Computed values

formula	symmetry	system	expt.	theory	remark	result
FeCoMn2	F-43m	+2% equibiaxial strain in (111)	-	PBE	-	volume 11.8 Å³ per atom
SnGeSi4N8	Pm	+2.4% equibiaxial strain in (001)	-	PET-OMAD-S (machine-learned potential)	-	energy relative to the unstrained cell 12.60 meV/atom; mean in-plane stress, positive in tension 7.124 GPa
Cs2Te	P6_3/mmc	-	-	PBEsol	-	volume 46.0 Å³ per atom
Hf2Zr4C3N3	C2/m	-	-	PBE	-	volume 12.5 Å³ per atom
beta1-Ni3Si	-	-	a = 3.504 Å, density = 7.91 g/cm³ (X-ray)	PBEsol	-	lattice constant a 3.461 Å; density 8.179 g/cm³; mean distance to the nearest neighbour 2.447 Å; shortest distance from Ni to its first shell of neighbours 2.447 Å; longest distance from Ni to its first shell of neighbours 2.447 Å
ZnBiF6	R-3	+2.4% uniaxial strain along [0001]	-	PBE	-	density of states within about 0.2 eV of the Fermi level 0.273 states/eV per atom; energy relative to the unstrained cell 1.073 meV/atom; uniaxial stress, positive in tension 0.805 GPa
Li2MnF6	P4_2/mnm	-	-	PBEsol	doubtful	electron effective mass 5.05 electron masses
alpha-SnSe	Pnma	+1.2% biaxial strain in the (100) plane	unstrained SnSe (orthorhombic (GeS-type, Pnma)): smallest direct gap = 1.07 eV (single crystal, 20 K, photoreflectance)	LDA	-	theoretical smallest direct gap 0.633 eV
cubic perovskite LaAlO3	-	under uniaxial strain of -2% in the [110] direction	-	PBE	-	energy relative to the unstrained cell 4.728 meV/atom; uniaxial stress, positive in tension -6.924 GPa
A15 V3Sn	-	(001) in-plane biaxial strain of +1.5%, no out-of-plane cell relaxation	unstrained V3Sn (A15, Pm-3n): band gap = 0 eV (a metal, no gap)	r2SCAN	-	theoretical band gap 0.00 eV
Li2BiNbO6	Fm-3m	-	-	WC	doubtful	hole mass (harmonic mean over directions) 1.610 m_e
Ni2CuSn	P3m1	-	Ni2CuSn (Fm-3m): volume = 13.05 Å³/atom (diffraction)	PET-OMat-S (machine-learned potential)	-	volume 13.4 Å³ per atom
PtCuAl4	P4/mmm	-	-	PBEsol	-	volume 16.7 Å³ per atom
SnGe	F-43m	-	-	r2SCAN+rVV10	-	volume 28.5 Å³ per atom
Pb3Zr2TiO9	Pm	+0.8% equibiaxial strain in (010)	-	PBEsol	-	energy relative to the unstrained cell 1.065 meV/atom; mean in-plane stress, positive in tension 1.579 GPa
MgHfTa2O8	P2	-	-	MACE-MPA-0 (machine-learned potential)	without LO-TO splitting	highest zone-center phonon 819 cm⁻¹
γ-ZrH	-	at a pressure of 12 GPa	-	LDA	-	density of states within about 0.2 eV of the Fermi level 0.499 states/eV per atom; mean Fermi velocity 3.961 10⁵ m/s
HoB2	P6/mmm	-1% equibiaxial strain in (0001)	unstrained HoB2 (P6/mmm): volume = 11.85 Å³/atom (diffraction)	PBE+U	-	volume 11.8 Å³ per atom
In3AlGa2P3As3	P31m	+0.5% equibiaxial strain in (0001)	-	HSEsol	-	theoretical smallest direct gap 0.579 eV
spinel Co3O4	-	+1.6% equibiaxial strain in (111)	-	PBEsol	doubtful	energy relative to the unstrained cell 4.792 meV/atom
WS2	P6_3/mmc	+2% equibiaxial strain in (0001)	WS2 (P63/mmc): highest zone-centre phonon = 438 cm⁻¹ (at 300 K, by infrared reflectance, on a pressed pellet)	r2SCAN+D3(BJ)-ATM	without LO-TO splitting	highest zone-center phonon 432 cm⁻¹
SnSiO4	P21	+0.75% uniaxial strain along [001]	-	PBE	-	volume 18.5 Å³ per atom
CdHgS2	Cm	under uniaxial strain of -1% in the [100] direction	-	r2SCAN	-	lattice constant a 15.27 Å; lattice constant b 4.201 Å; lattice constant c 7.228 Å; density 6.079 g/cm³; mean distance to the nearest neighbour 2.551 Å; shortest distance from Cd to its first shell of neighbours 2.546 Å
Sr2NbWO6	P4/m	-	-	r2SCAN	-	density of states within about 0.2 eV of the Fermi level 0.242 states/eV per atom
Zn3S2Te	P3m1	-	-	PBE	-	lowest optical phonon at the zone centre (negative if imaginary) 45.53 cm⁻¹
PdNiAg2	Pmmm	spins alternating (001) planes	-	PBEsol	doubtful	density of states within about 0.4 eV of the Fermi level 0.977 states/eV per atom
LiTaO3	R-3c	-0.75% uniaxial strain along [1-100]	unstrained LiTaO3 (R3c): volume = 10.56 Å³/atom (diffraction)	PBEsol	-	volume 10.6 Å³ per atom
InGa2Al2N5	R3m	-	-	mBJ	-	theoretical smallest direct gap 1.898 eV
GdMn4Si2	Pnnm	-	-	PBE+U	-	lattice constant a 6.767 Å; lattice constant b 14.84 Å; lattice constant c 3.906 Å
HfSnO4	P-4m2	-	-	r2SCAN+rVV10	-	theoretical band gap 2.48 eV
LuBO3	Pnma	at a pressure of 3 GPa	-	PBEsol	doubtful	lattice constant a 5.326 Å; lattice constant b 4.891 Å; lattice constant c 7.458 Å; mean distance from the Lu site to its 9 nearest neighbours 2.385 Å
MoAg	R-3m	-	-	PBE	doubtful	mean Fermi velocity 5.693 10⁵ m/s